Calculated properties

According to BLYP, kesterite-type copper zinc tin sulfide has a formation energy of -0.49 eV/atom. Experimentally, it has a formation enthalpy of -468 kJ/mol (at 298 K, by reaction calorimetry from simple sulphides).
According to r2SCAN+D3, full-Heusler InHfPd2 has a formation energy of -0.75 eV/atom.